Within SCAN, ordered W<sub>0.6</sub>Mo<sub>0.4</sub>Si<sub>2</sub> [Fmmm, orthorhombic] is found to have a theoretical band gap of 0.00 eV.
Experiment gives unstrained Ta2O5 (orthorhombic) a band gap of 4.1 eV. Ta<sub>2</sub>O<sub>5</sub> (tantalum pentoxide) [Pmmn, orthorhombic] (uniaxially strained by +2.25% along [010]) was studied in GGA-PBE, where its theoretical band gap equals 2.24 eV.
TaSi3C2Ge2 [P3m1] was studied in RPBE, where its theoretical band gap equals 0.00 eV.
orthorhombic Cr₂AsBr₂I [Pmm2] (in the Cr₂PBr₂I lattice) was studied in rev-vdW-DF2, where its theoretical band gap equals 0.00 eV.
Within GGA-PBE, the Be-Pt compound Be<sub>5</sub>Pt [F-43m, cubic] (remark: doubtful: the gap is so narrow that the bands may be crossed or inverted) is found to have a theoretical band gap of 0.12 eV.
ordered Sn<sub>0.75</sub>Si<sub>0.25</sub>Se<sub>2</sub> [P-3m1, trigonal] (-1.5% (0001) biaxial strain) was studied in HSE06@PBE (remark: doubtful: the step to a band edge, which was taken from another method's bands, may not hold here), where its theoretical band gap equals 0.84 eV.
Experiment gives unstrained ThO2 (Fm-3m) a band gap of 5.75 eV. ThO<sub>2</sub> (thorium dioxide) [Fm-3m, cubic] ([001], [110] shear strain component = +3.6%) was studied in HSEsol, where its theoretical band gap equals 6.05 eV.
Experimentally, Al0.5Ga1.5O3 (alloy, monoclinic beta, C2/m) has a band gap of 5.15 eV (film, XPS energy loss onset). Ga3AlO6 [Cm] (+2% uniaxial strain along [010]) was studied in HSE06@PBE (remark: doubtful: the step to a band edge, which was taken from another method's bands, may not hold here), where its theoretical band gap equals 4.42 eV.
the Au-Ag-In compound AuAg<sub>9</sub>In<sub>2</sub> [Cmmm, orthorhombic] (at p = 3 GPa) was studied in r²SCAN, where its theoretical band gap equals 0.00 eV.
Measurements on unstrained InTe (tetragonal TlSe-type, I4/mcm) find a band gap of 0.4 eV (77 K, scanning tunnelling spectroscopy). InTe (indium monotelluride) [C2/m, monoclinic] (fixed InSe cell) was studied in AM05, where its theoretical band gap equals 0.00 eV.
Within GGA-PBE, barium strontium titanium oxide (Ba<sub>2</sub>SrTi<sub>3</sub>O<sub>9</sub>) [Pmm2, orthorhombic] (uniaxially strained by +1% along [100]) is found to have a theoretical band gap of 1.84 eV.
Within HSE06@PBE, LaBiO3 [R3c] (+2% uniaxial strain along [0001], other dimensions held) is found to have a theoretical band gap of 4.27 eV.
In experiments on MgAl2S4 (Pnma), the optical gap is 4.33 eV (at 13 K, by optical absorption, on a single crystal). olivine-type magnesium thioaluminate was studied in HSE06@PBE, where its theoretical band gap equals 4.06 eV.
Within HSE03, ScAlO<sub>3</sub> (scandium aluminate) [R32, rhombohedral] is found to have a theoretical band gap of 6.11 eV.
the Ta-Ga compound TaGa<sub>2</sub> [P6/mmm, hexagonal] was studied in LDA, where its theoretical band gap equals 0.00 eV.
calcium palladium fluoride (CaPdF<sub>6</sub>) [R-3, rhombohedral] (-3% (0001) biaxial strain) was studied in HSE06@PBE, where its theoretical band gap equals 4.48 eV.
Ru5Rh [C2/m] (+0.8% biaxial strain in the (001) plane) was studied in r²SCAN+rVV10, where its theoretical band gap equals 0.00 eV.
Within GGA-PBE, BaPbO3 [Imma] (-1.5% uniaxial strain along [100]) is found to have a theoretical band gap of 0.19 eV.
ordered Ba<sub>0.5</sub>Ca<sub>0.5</sub>TiO<sub>3</sub> [Pm, monoclinic] (at p = 12 GPa) was studied in PW91, where its theoretical band gap equals 1.96 eV.
Ni3Au3Sn2 [Pm] was studied in LDA, where its theoretical band gap equals 0.00 eV.
A 2D slab of ordered WS<sub>1.5</sub>Se<sub>0.5</sub> (in-plane strain: +2%, biaxial) was studied in HSE, where its theoretical band gap equals 1.85 eV.
kalsilite (KAlSiO4) [P63] (-1% biaxial strain in the (11-20) plane) was studied in PBEsol+D3(BJ), where its theoretical band gap equals 4.57 eV.
As measured, CsCuCl3 (hexagonal, P6122) has an optical gap of 2.2 eV (film, 298 K, direct, UV-Vis Tauc plot). Within HSE, CsCuCl3 [P63/mmc] is found to have a theoretical band gap of 0.00 eV.
GaVC₂ [Cm] was studied in HSEsol, where its theoretical band gap equals 0.74 eV.